First-principles data

Within hybrid DFT (HSE06), Fe<sub>8</sub>MnNi<sub>3</sub> [Pmmm] (at the lattice parameters of MnFe<sub>8</sub>Pd<sub>3</sub>) is found to have a theoretical band gap of 0.00 eV.

Within WC, Al4Se4TeS [Pmm2] is found to have a theoretical band gap of 2.29 eV.

Nb<sub>2</sub>O<sub>7</sub>Sr<sub>2</sub> [C2/m] was studied in MS2, where its theoretical band gap equals 4.31 eV. As measured, Nb2O7Sr2 (layered perovskite, Cmc21) has a band gap of 3.9 eV.

C<sub>5</sub>H<sub>6</sub>N<sub>2</sub>O<sub>4</sub> [P-1] (+2% biaxial strain parallel to (010)) was studied in r2SCAN+D3(BJ), where its theoretical band gap equals 3.57 eV.

Within PBEsol+DMFT, S<sub>8</sub>TiVZr<sub>2</sub> [P-3m1] (at 4 GPa) is found to have a theoretical band gap of 0.00 eV.

Within GW (G0W0 from r2SCAN), Ba<sub>3</sub>O<sub>9</sub>Ti<sub>2</sub>Zr [Amm2] (+1% biaxial strain parallel to (001)) is found to have a theoretical band gap of 3.54 eV.

AuEuGeZn<sub>2</sub> [I4mm] was studied in hybrid DFT (HSE06), where its theoretical band gap equals 0.00 eV.

Within hybrid DFT (HSE06), AsGd<sub>3</sub>O<sub>7</sub> [C222<sub>1</sub>] (at the lattice parameters of Gd<sub>3</sub>NbO<sub>7</sub>) is found to have a theoretical band gap of 3.73 eV.

Within DFT-LDA, Hf<sub>3</sub>O<sub>2</sub>Sn [C2/m] is found to have a theoretical band gap of 0.00 eV.

CdP<sub>2</sub> [Pna2<sub>1</sub>] (-1% biaxial strain parallel to (100)) was studied in DFT (r2SCAN), where its theoretical band gap equals 1.60 eV. When unstrained CdP2 (P43212) is measured, the band gap is 2.02 eV (single crystal, 293 K).

Within hybrid DFT (HSE06), AsCeSb [P4/nmm] is found to have a theoretical band gap of 0.00 eV.

Within HSEsol, Sr4BiSbBr2 [P21/m] is found to have a theoretical band gap of 1.23 eV.

SnTeS4 [P-1] (+1% biaxial strain in the (100) plane, other dimensions held) was studied in vdW-DF-cx, where its theoretical band gap equals 0.93 eV.

MoO<sub>6</sub>W [P4mm] (-2.4% strain applied along the [110] axis) was studied in HSE06@PBE, where its theoretical band gap equals 1.40 eV.

Within hybrid DFT (HSE06), Ag<sub>3</sub>SSe<sub>3</sub>Ta [R3m] (+1% biaxial strain parallel to (11-20)) is found to have a theoretical band gap of 2.45 eV.

Within r2SCAN+D3(BJ), CH<sub>3</sub>Cl<sub>3</sub>Sn [Pnma] (at 4 GPa) is found to have a theoretical band gap of 4.04 eV.

Within DFT-LDA, Ge<sub>3</sub>Se<sub>4</sub> [C2/m] (-1.6% biaxial strain parallel to (010)) is found to have a theoretical band gap of 0.00 eV.

Within hybrid DFT (HSE06), CdGeRb<sub>2</sub>Se<sub>4</sub> [I-4] is found to have a theoretical band gap of 2.51 eV.

Within optB86b-vdW, F<sub>6</sub>GeLiRb [P312] is found to have a theoretical band gap of 6.30 eV.

Within hybrid DFT (HSE06), SSeSn<sub>2</sub> [P-4m2] is found to have a theoretical band gap of 0.00 eV.

Fe<sub>4</sub>NiPd<sub>3</sub> [I4/mmm] was studied in DFT (PBEsol), where its theoretical band gap equals 0.00 eV.

Ge<sub>4</sub>TaZr<sub>5</sub> [P4/m] was studied in GAM, where its theoretical band gap equals 0.00 eV.

Within hybrid DFT (HSE06), CaCdHP [R-3m] is found to have a theoretical band gap of 1.72 eV.

FeNbTa<sub>4</sub> [C2/m] was studied in DFT (PBEsol), where its theoretical band gap equals 0.00 eV.

Within HISS+SOC, stannite-type Cu<sub>2</sub>GeSe<sub>4</sub>Zn (uniaxially strained by +3% along [110], zero transverse strain) is found to have a theoretical band gap of 1.18 eV. As measured, unstrained Cu2GeSe4Zn (I-4) has a band gap of 1.38 eV (powder, diffuse reflectance).

Within PBEsol+DMFT, Co<sub>4</sub>CuPt<sub>5</sub> [P4/mmm] (+2% biaxial strain parallel to (001)) is found to have a theoretical band gap of 0.00 eV.

Within DFT (PBEsol), Ge<sub>8</sub>TaV<sub>3</sub> [Immm] is found to have a theoretical band gap of 0.00 eV.

Au<sub>2</sub>GeSe<sub>3</sub> [Cmc2<sub>1</sub>] (+0.75% biaxial strain parallel to (100)) was studied in HSE06+D3(BJ), where its theoretical band gap equals 1.55 eV.

CS<sub>2</sub> [P4<sub>2</sub>/mnm] was studied in HSE06+D3, where its theoretical band gap equals 4.07 eV.

Within DFT (r2SCAN), V2SiP2S2 [P-6m2] is found to have a theoretical band gap of 0.00 eV.

InGa3Al2N6 [R3] (-3% biaxial strain in the (11-20) plane) was studied in r2SCAN+D3(BJ), where its theoretical band gap equals 2.68 eV.

CsF<sub>6</sub>V [F-43m] was studied in hybrid DFT (HSE06), where its theoretical band gap equals 5.22 eV.